Calculated properties

formula  symmetry  case  theory  remark  effective mass of electrons [mₑ]  experiment
Hf1 O6 Pb1 Zn2  R3  -  optB86b-vdW  -  0.27  -
Hf3GeO8  Pmm2  at 6 GPa  DFT (PBEsol)  -  0.45  -
rock-salt SrSe  Fm-3m  +3% biaxial strain in the (001) plane, other dimensions held  GLLB-SC  doubtful  0.43  -
Au1 H1 O1  Aem2  -  PBE+D3  doubtful: the gap is so narrow that the bands may be inverted  0.72  -
CaBa3O8  R-3  -  DFT (PBE)  -  0.71  -
In4Ga4SSe7  Pm  -  r2SCAN+D3(BJ)  -  0.15  -
Ge1 Mg2 O2 S2  Cm  -  DFT-LDA  -  0.26  -
YSc2In2N5  Immm  +2% biaxial strain in the (100) plane  DFT (PBEsol)  -  0.39  -
Na2 O2 Pb1  C2/c  cell parameters taken from Ag$_{2}$PbO$_{2}$  DFT (PBE)  -  0.53  -
Cd1 O8 W2 Zn1  P2  ε = +1.6% along [100], all other strain components zero  r2SCAN meta-GGA  doubtful  1.92  -
Al2 S3  Cc  cell parameters taken from Al$_{2}$Se$_{3}$  DFT (PBEsol)  -  0.33  -
As1 Ga4 P3  Cm  -3% [010] uniaxial strain  DFT (PBEsol)  -  0.18  -
WMoSSe3  P3m1  -1% uniaxial strain along [11-20]  GFN1-xTB (tight binding)  -  0.95  -
C2 Hf1 Si1  R3m  -  rSCAN  doubtful  0.64  -
CsRbGe2Cl6  Pm  +0.8% uniaxial strain along [100]  DFT (PBEsol)  -  1.21  -
Ge1 O8 Si1 Sn2  P2/m  biaxial ε$_{∥}$ = +0.75%, (001) plane  DFT (PBE)  -  0.21  -
O4 Si1 Ti1  P2/c  at 8 GPa  rVV10  doubtful  2.19  -
O6 Sr2 Ti1 Zr1  I4/m  biaxial ε$_{∥}$ = +1.5%, (110) plane  DFT (PBE)  doubtful  0.83  -
WMoS2Se2  Pm  -  r2SCAN+D3(BJ)  doubtful  0.63  -
Hf1 O8 Zr3  I$\bar{4}$2m  biaxial ε$_{∥}$ = -0.75%, (110) plane  DFT (PBEsol)  -  0.77  -
H2 O3 Se1  P1  -  PBEsol+D3(BJ)  -  1.03  -
Ag1 F2 Li1  Cm  -0.8% [100] uniaxial strain  AM05  -  0.75  -
F1 H6 P1 Si1  -  2D form  PBE+D2  -  0.58  -
Mg2CdCaSe4  Cm  +2% biaxial strain in the (001) plane  PBE+D3  -  0.19  -
chalcopyrite AgAlTe$_{2}$  -  biaxial ε$_{∥}$ = +0.8%, (001) plane  rev-vdW-DF2  -  0.10  -
α-Ga2O3  R-3c  +1.6% biaxial strain in the (0001) plane, other dimensions held  DFT (PBEsol)  -  0.21  Ga2O3 (alpha (corundum, rhombohedral), R-3c): electron mass = 0.297 m_e (film, in the basal plane, infrared ellipsometry)
LiBeAs  P4/nmm  -2% uniaxial strain along [100]  WC  -  0.29  -
Ca1 Hg1 Mg2 O4  R3m  at 20 GPa  PBE+D3(BJ)  -  0.44  -
Ge3 O8 Sn1  P2  -1% [001] uniaxial strain  r2SCAN meta-GGA  -  0.23  -
Ge1 O4 Ti1  Cmmm  -  r2SCAN meta-GGA  -  0.62  -
In1 La1 O4 Sr1  I4mm  -  DFT (PBE)  -  0.37  -
La1 Na1 O6 Zr2  P4/mmm  -  DFT (PBE)  -  0.63  -